We ran HSE06 hybrid DFT on orthorhombic Na$_2$TlInI$_4$ (Imma, #74) and found that its E$_f$ is -1.06 eV/atom.
We ran RPA@PBEsol on FeNiAl2 (P4/mmm) (remark: doubtful: it includes the strain energy of another functional's geometry) and found that its E$_f$ is -0.45 eV/atom. When AlFe0.5Ni0.5 (alloy, Pm-3m) is measured, the formation enthalpy is -89 kJ/mol, or -0.4612 eV/atom (high-temperature direct synthesis calorimetry).
We ran HSE06+D3(BJ) on H5NCl2 (Imm2) and found that its E$_f$ is -0.69 eV/atom.
We ran r2SCAN meta-GGA on rhombohedral Mn$_2$CrGeS$_6$ (R3, #146) (remark: doubtful: it includes the strain energy of another functional's geometry) and found that its E$_f$ is -0.61 eV/atom.
We ran RPA@r2SCAN on NbAu4 (I4/m) and found that its E$_f$ is -0.02 eV/atom.
We ran SCAN on orthorhombic Sn$_2$CdO$_3$ (Pmn2$_1$, #31) (remark: doubtful: it includes the strain energy of another functional's geometry) and found that its E$_f$ is -1.19 eV/atom.
We ran vdW-DF-cx on cubic InSnSb (F$\bar{4}$3m, #216) and found that its E$_f$ is 0.18 eV/atom.
When tetragonal Zr$_2$MoAu (P4/mmm, #123) is calculated with AM05 (remark: doubtful: it includes the strain energy of another functional's geometry), the E$_f$ is -0.34 eV/atom.
When tetragonal Pu$_2$Pt$_2$Ge (P4/mbm, #127) is calculated with DFT-LDA (remark: not the ground state), the E$_f$ is -0.72 eV/atom.
We ran DFT (PBEsol) on BeAg2GeS4 (I-4) and found that its E$_f$ is -0.45 eV/atom.
When tetragonal SrAu$_2$Ga$_2$ (P4/nmm, #129) is calculated with r2SCAN meta-GGA, the E$_f$ is -0.65 eV/atom.
We ran DFT (PBEsol) on monoclinic Ge$_3$Sn$_4$ (C2/m, #12) and found that its E$_f$ is 0.12 eV/atom.
When cubic Li$_6$PO$_5$I (F$\bar{4}$3m, #216) is calculated with DFT (PBEsol), the E$_f$ is -2.18 eV/atom.
We ran DFT (PBEsol) on tetragonal LiAg$_2$PSe$_4$ (I$\bar{4}$, #82) and found that its E$_f$ is -0.29 eV/atom.
We ran DFT-LDA on tetragonal NbCo$_4$Al$_3$ (P4/mmm, #123) and found that its E$_f$ is -0.56 eV/atom.
When tetragonal CaSc$_2$Te$_4$ (I422, #97) is calculated with PET-OMat-S (machine-learned potential), the E$_f$ is -1.09 eV/atom.